DFT results

1. monoclinic Zr4N4SO (Cm): SCAN calculated smallest direct gap 2.381 eV
2. trigonal MgGeN2 (P3m1): GW (G0W0@PBE) calculated smallest direct gap 1.257 eV [measured: MgGeN2 (Pna21): band gap 4.28 eV (film, optical transmittance)]
3. orthorhombic Mg3HgSTe3 (Pmm2): PBEsol calculated smallest direct gap 1.075 eV
4. rhombohedral BiTaC2 (R3m): PBE+D3(BJ) calculated smallest direct gap 1.191 eV
5. trigonal GaAlBAs3 (P3m1): HSE06@PBE calculated smallest direct gap 0.838 eV
6. orthorhombic WMoO6 (Amm2), under 6 GPa pressure: vdW-DF2 calculated smallest direct gap 1.208 eV
7. ScCu2GaO4 (P-3m1), on the lattice of ScCu2InO4: LDA calculated smallest direct gap 1.131 eV
8. trigonal MgSiN2 (P3m1): GW (G0W0@PBE) calculated smallest direct gap 2.939 eV [measured: MgSiN2 (Pna21): smallest direct gap 6.35 eV (film, optical transmittance)]
9. Ga2SeS (P-6m2), at 2 GPa: LDA calculated smallest direct gap 1.125 eV
10. monoclinic CsP2BiSe6 (P2_1): HSE06@PBE calculated smallest direct gap 2.807 eV
11. TaNbO5 (Cm): GW (G0W0@PBE) calculated smallest direct gap 4.462 eV
12. rhombohedral PbGeBr2I2 (R-3m): rev-vdW-DF2 calculated smallest direct gap 1.390 eV
13. monoclinic LuScTa2O8 (P2), -2.25% (001) biaxial strain, out-of-plane dimension fixed: PBE calculated smallest direct gap 4.245 eV
14. tetragonal Na2CdSnSe4 (I-42m): HSE06@PBE calculated smallest direct gap 2.441 eV
15. ZrSSe, freestanding sheet: vdW-DF-C09 calculated smallest direct gap 1.193 eV
16. trigonal Ga5Al3Te8 (P3m1): HSE06@PBE calculated smallest direct gap 1.509 eV
17. trigonal SnSiC2 (P3m1), under uniaxial strain of -2% in the [0001] direction: r2SCAN calculated smallest direct gap 2.268 eV
18. tetragonal Sn2SrCaHf4O12 (I4/mmm), with the lattice vectors of Sn2SrCaTi4O12: LDA calculated smallest direct gap 3.013 eV
19. Bi3SbTe6, freestanding sheet, +1.6% in-plane biaxial strain: LDA calculated smallest direct gap 1.035 eV
20. AlB3P4 (P-43m): GW (G0W0@PBE) calculated smallest direct gap 1.610 eV
21. tetragonal GeHf5N8 (I-4): HSE06 calculated smallest direct gap 2.561 eV
22. zincblende SiGe: GW (G0W0@LDA) calculated smallest direct gap 2.242 eV
23. zincblende AlP, +1.6% (110) biaxial strain, out-of-plane dimension fixed: GW (G0W0@LDA) calculated smallest direct gap 3.438 eV [measured: unstrained AlP (F-43m): smallest direct gap 3.62 eV]
24. trigonal Se (P3121): rVV10 calculated smallest direct gap 0.636 eV [measured: smallest direct gap 1.95 eV (at an unstated temperature)]
25. tetragonal Cs2CdSnCl6 (P4/mmm), with the lattice vectors of Cs2PbSnCl6: PBEsol calculated smallest direct gap 1.714 eV
26. orthorhombic Sn2O3 (Cmcm), with the lattice vectors of Pb2O3: HSE06@PBE calculated smallest direct gap 2.127 eV
27. monoclinic AlNbO4: PBEsol calculated smallest direct gap 3.739 eV
28. rhombohedral Hg6SSe5 (R3): PBE0 calculated smallest direct gap 0.747 eV
29. monoclinic ZrSiO4 (C2): HSE06 calculated smallest direct gap 6.400 eV
30. high-temperature clinoenstatite (MgSiO3) (C2/c), -3% (001) biaxial strain: PBE0 calculated smallest direct gap 7.580 eV [measured: unstrained MgSiO3 (enstatite, Pbca): band gap 8.8 eV (300 K, normal-incidence specular reflectance)]
31. tetragonal Ge5SiN8 (I-4): PBE0 calculated smallest direct gap 4.174 eV
32. trigonal Cd2HgS2Se (P3m1), +0.8% (0001) biaxial strain: HSE06@PBE calculated smallest direct gap 0.948 eV